{"formula": "W2S3Se", "sg": "P-3m1", "case": "+2.4% biaxial strain in the (0001) plane, other dimensions held", "xc": "GFN1-xTB (tight binding)", "strain-induced change in total energy [meV per atom]": 14.07, "average in-plane normal stress (+ tensile, − compressive) [GPa]": 5.113}
{"formula": "WN", "sg": "P63/mmc", "xc": "DFT (PBE)", "remark": "doubtful: it includes the strain energy of another functional's geometry", "energy relative to wurtzite [meV per atom]": 241.4}
{"formula": "ordered ZnSe₀.₂₅Te₀.₇₅", "sg": "P3m1", "xc": "SCAN", "remark": "doubtful: the cell isn't fully relaxed", "heat of formation [eV atom⁻¹]": -0.53}
{"formula": "rutile germanium dioxide", "measured": "volume = 9.21 Å³/atom (diffraction)", "xc": "DFT-LDA", "V/N [Å³ per atom]": 9.1}
{"formula": "ZnSiS₃", "sg": "Cc", "xc": "PBE0@PBE", "calculated energy band gap [eV]": 4.29}
{"formula": "c-zirconia", "measured": "static permittivity = 27.2 (cubic)", "xc": "DFT (PBEsol)", "total (electronic + ionic) dielectric constant": 40.6}
{"formula": "InGaO₃", "sg": "Cm", "case": "uniaxial ε_[010] = +3%, ε_⊥ = 0", "measured": "unstrained InGaO3 (β-Ga2O3 type, C2/m): band gap = 3.3 eV (approximate)", "xc": "PBE+D3(BJ)", "calculated energy band gap [eV]": 1.13}
{"formula": "cubic calcium ruthenium trioxide", "sg": "Pm3̄m", "xc": "SevenNet-0 (machine-learned potential)", "heat of formation [eV atom⁻¹]": -1.68}
{"formula": "HfS₃ (hafnium trisulfide)", "sg": "P2₁/m", "case": "uniaxial strain ε = -1% along [001]", "xc": "PBE+D3(BJ)", "V/N [Å³ per atom]": 19.7}
{"formula": "TaNO", "sg": "C2/m", "case": "+0.8% biaxial strain parallel to (001)", "xc": "r2SCAN meta-GGA", "maximum distance from O to its first-shell neighbors [angstrom]": 1.991, "strain perpendicular to the (001) plane [%]": -0.455}
{"formula": "HfSn₃Se₈", "sg": "R3̄m", "xc": "MACE-MPA-0 (machine-learned potential)", "heat of formation [eV atom⁻¹]": -0.58}
{"formula": "ordered AlSe₀.₇₅S₀.₂₅", "sg": "P3m1", "xc": "HSE06 hybrid DFT", "calculated energy band gap [eV]": 1.78}
{"formula": "rock-salt HfN", "sg": "Fm-3m", "case": "-1% uniaxial strain along [001]", "xc": "DFT (PBE)", "lowest Γ-point phonon frequency excluding acoustic modes (imaginary reported as negative) [cm-1]": 482.9}
{"formula": "ordered Ge₀.₂Si₀.₈C", "sg": "I4̄", "xc": "GFN1-xTB (tight binding)", "calculated E_g^dir [eV]": 2.506}
{"formula": "VNb₂TaO₈", "sg": "Cmm2", "case": "-1% biaxial strain parallel to (001)", "xc": "PET-OMat-S (machine-learned potential)", "strain-induced change in total energy [meV per atom]": 2.302, "average in-plane normal stress (+ tensile, − compressive) [GPa]": -3.039}
{"formula": "AlGaPAs", "sg": "Pmc2₁", "case": "under 1.5 GPa", "xc": "GFN1-xTB (tight binding)", "V/N [Å³ per atom]": 21.7}